Calculated properties

Q: What does r²SCAN give for NaLaIn₂Br₆ [R3]?
A: The ΔEf is -1.7 eV atom⁻¹.

Q: What does GGA-PBEsol give for Mg₃Y₂Mn [P4/mmm] (remark: without LO-TO splitting)?
A: The highest optical phonon frequency at Γ is 259 cm-1.

Task: estimate the r²SCAN result for K₂TlCl₃ [Immm].
Answer: static dielectric constant 9

Q: What does GGA-PBEsol give for Ga₃BP₄ [R3m] (under uniaxial strain of -1% in the [0001] direction)?
A: The energy relative to the unstrained structure is 1.134 meV/atom and the uniaxial stress (+ tensile, − compressive) is -2.027 GPa.

Q: What does r²SCAN give for GeSiS₄ [I4̄]?
A: The theoretical lowest direct bandgap is 3.009 eV.

Task: estimate the optB88-vdW result for K₂CdSnS₄ [I4̄].
Answer: harmonic mean of the directional hole effective masses 0.822 m0

Task: estimate the r²SCAN result for ScTiIr2 [Cmmm].
Answer: mean density of states in a window of roughly ±0.2 eV centred on EF 0.546 states/eV per atom, average band velocity magnitude at EF 4.720 10⁵ m/s, unscreened plasma energy averaged over polarisation directions 5.019 eV and direction-averaged ρλ 10.81 10⁻¹⁶ Ω m²

Q: What does HSE12 give for VPtAl [F4̄3m] (using the TaPtAl cell parameters)?
A: The theoretical energy gap is 1.4 eV.

Task: estimate the DD-RSH-CAM result for HgBeZn₂S₂Se₂ [P2] (shear strain of +4.5% between the [001] and [010] directions).
Answer: theoretical energy gap 2.5 eV

Task: estimate the MS0 result for W₃Si₄ [I4/mmm] (shear strain of +2.25% between the [110] and [001] directions).
Answer: mean density of states in a window of roughly ±0.2 eV centred on EF 0.155 states/eV per atom, energy relative to the unstrained structure 4.858 meV/atom and shear stress 5.058 GPa

Q: What does PET-OMat-S (machine-learned potential) give for MgCd₄TeS₄ [Imm2]?
A: The transverse sound velocity vt of the polycrystalline aggregate is 1.935 km/s and the Debye temperature ΘD from the average sound velocity is 214.7 K.

Q: What does HSE06+BSE give for YFI₂ [P6₃/mmc]?
A: The binding energy of the lowest Q = 0 exciton is 0.490 eV, the lowest optically allowed excitonic transition energy is 3.106 eV and the n(589 nm) with excitonic effects is 2.293.

Q: What does GAM give for rock-salt radium selenide [Fm3̄m]?
A: The static dielectric constant is 15.

Task: estimate the HSE result for Hf2GaPb3 [P-4m2] (at 3 GPa).
Answer: V/N 23 Å³ per atom

Task: estimate the HSE result for GeSi₃ [P4̄m2].
Answer: theoretical lowest direct bandgap 1.230 eV

Task: estimate the HSE result for CaMgPH [P4/nmm].
Answer: ΔEf -0.8 eV atom⁻¹

Task: estimate the rVV10 result for ZrSn₂Se₄Te₂ [P3m1] (+0.75% biaxial strain parallel to (0001)).
Answer: theoretical energy gap 0.0 eV

Q: What does WC give for MgCdHgS₃ [P3m1] (remark: doubtful: it includes the strain energy of another functional's geometry)?
A: The ΔEf is -0.8 eV atom⁻¹.

Q: What does r2SCAN+SOC give for Au₂AgNiIn₂ [C2] (+1% biaxial strain parallel to (010))?
A: The mean density of states in a window of roughly ±0.2 eV centred on EF is 0.409 states/eV per atom.

Q: What does r2SCAN+D3(BJ)-ATM give for RbIBrCl [R3m]?
A: The direction-averaged optical dielectric constant is 3.437, the mean long-wavelength refractive index is 1.854 and the birefringence (ne − no) is 0.556.

Experiment gives YNbO4 (C2/c) an optical gap of 4.4 eV (at an unstated temperature, from Tauc plots of transmittance, on a single crystal).
Task: estimate the DD-r2SCANH result for tetragonal yttrium niobate.
Answer: theoretical energy gap 6.2 eV

Task: estimate the DFT-LDA result for Sc₂PN [R3̄m].
Answer: V/N 14 Å³ per atom

Q: What does r²SCAN give for SrZnAs [C2/m] (remark: without LO-TO splitting)?
A: The highest optical phonon frequency at Γ is 194 cm-1.

Task: estimate the r²SCAN result for NaGaAs [C2/m] (shear strain of +2.25% between the [001] and [010] directions).
Answer: lowest optical-branch frequency at the BZ center (negative for an imaginary mode) 84.61 cm-1